GaCo₂Ta₂Sb in I4̄2d, #122 was studied in r2SCAN+rVV10, where its volume equals 16.1 Å³ per atom.
Hf2Ta5Ge2C6 in P-3m1 was studied in r2SCAN+rVV10, where its density equals 12.95 g/cm³, its cohesive energy equals 8.01 eV/atom and its states at Fermi level equals 0.29 per eV per atom.
LuCs₃H₆ in C2/m, #12 was studied in HSE06, where its theoretical band gap equals 3.80 eV.
Within r²SCAN, potassium pentafluorotellurate in P4/nmm, #129 is found to have a net moment of 0.00 μB per atom.
Within r²SCAN, Be₁₃Ba in P3̄, #147 is found to have a volume of 11.2 Å³ per atom.
Al₈Cu₆Ni in Pm3̄m, #221 was studied in r²SCAN, where its bulk modulus equals 133 GPa.
Within HSE06, InBe₈Zn₃Te₁₂ in P1, #1 is found to have a volume of 24.9 Å³ per atom.
In experiments on CsMgCl3 (P63/mmc), the band gap is 8.5 eV. cubic perovskite CsMgCl3 in Pm-3m was studied in HSE06, where its theoretical least direct gap equals 5.86 eV.
Within r²SCAN, Ti₁₇S₁₈ in C2, #5 is found to have an energy of formation of -1.61 eV per atom.
Within r2SCAN+DMFT at 600 K with a fixed double counting, paramagnetic, FeMnAs in F4̄3m, #216 (double counting: fixed, kelvin: 600) is found to have a paramagnet's gap by DMFT of 0.0 eV, a paramagnet's largest lasting local moment along one axis by DMFT of 2.77 μB and a largest instantaneous local moment along one axis by DMFT of 3.16 μB.
In experiments on MgO (Fm-3m), the density is 3.5 g/cm³ (pore-free) and the cohesive energy is 1000 kJ/mol (not a direct heat of vaporisation). magnesium oxide in P6̄m2, #187 was studied in r²SCAN, where its density equals 3.57 g/cm³, its energy above competing phases equals 85 meV/atom and its cohesive energy equals 5.16 eV/atom.
P₁₅S₂ in P2₁/c, #14 was studied in r2SCAN+rVV10, where its bulk modulus equals 29 GPa.
Within HSE06+D3, Cs₆As₂Se₇ in P2₁, #4 is found to have a theoretical band gap of 1.91 eV.
Within r²SCAN, W₈Nb in I4/mmm, #139 is found to have a density of 17.91 g/cm³, an energy above competing phases of 4 meV/atom, a cohesive energy of 7.83 eV/atom and a states at Fermi level of 0.35 per eV per atom.
The (111) surface of Mg₃B₂N₄ in I2₁3, #199 was studied in r²SCAN, where its surface energy equals 1.11 J/m².
The (001) surface of TaAg6Al2 in I4/mmm was studied in PET-MAD, where its adsorption energy of whole H2O by a learned potential, which relaxed the structures equals -0.28 eV.
Within PBEsol, La₄N₂F in R3̄m, #166 is found to have a theoretical band gap of 0.00 eV.
Phosphorus on the sulfur site in BeAg₂SiS₄ in I4̄, #82 was studied in the study of a defect (r2SCAN, against HSE06's band edges), where its defect's formation energy in mid-gap, under the growth that favours it equals 1.14 eV.
LuCaLi₃SiN₄ in P2₁/m, #11 was studied in r²SCAN, where its energy of formation equals -1.24 eV per atom.
Within r²SCAN, the (010) surface of ZrCa₂O₄ in Pmc2₁, #26 is found to have an adsorption energy of whole H2 in r2SCAN of -0.17 eV.
The (112̄0) surface of OsReNb₃ in R3̄m, #166 was studied in r²SCAN, where its work function equals 4.51 eV.
Within an estimate of Ce³⁺'s light (r2SCAN+U ΔSCF and a learned potential's force constants), AlMg₂CaSrLiN₄ in P2₁/m, #11 is found to have an estimated Stokes shift of Ce³⁺ of 0.21 eV and an estimated width of each of Ce³⁺'s two emission bands at 300 K of 193 meV.
Within r²SCAN, Co₅FeSc₂B₂ in P4/mbm, #127 is found to have a net moment of 0.49 μB per atom.
AlBa₃O₄F in I4/mcm, #140 was studied in HSE06, where its theoretical band gap equals 5.51 eV.
The (102) surface of SnZnLaO in P4/nmm, #129 was studied in r²SCAN, where its adsorption energy of whole NH3 in r2SCAN equals -0.77 eV.
Mg2Ge3O8 in R-3m was studied in HSE06, where its energy of formation equals -2.06 eV per atom.
Within r²SCAN, ScKTe₂ in I4₁/amd, #141 is found to have a net moment of 0.00 μB per atom.
Within r2SCAN+rVV10, Ni₈La₁₁Sb₁₁ in C2, #5 is found to have an energy of formation of -1.07 eV per atom.
TaTi₂P₆TeO₂₄ in R3, #146 was studied in r2SCANh, where its energy of formation equals -2.52 eV per atom.
Measurements on Mn3(AsO4)2 (P21/c) find a volume of 13.01 Å³/atom (293 K, diffraction). manganese(II) arsenate in P2₁/c, #14 was studied in HSE06, where its volume equals 13.2 Å³ per atom.
Ba3SrAg8Si4S16 in P-42m was studied in r2SCAN+rVV10, where its volume equals 22.4 Å³ per atom.
Within r²SCAN, Ta7MoN8 in P-62m is found to have a volume of 11.3 Å³ per atom.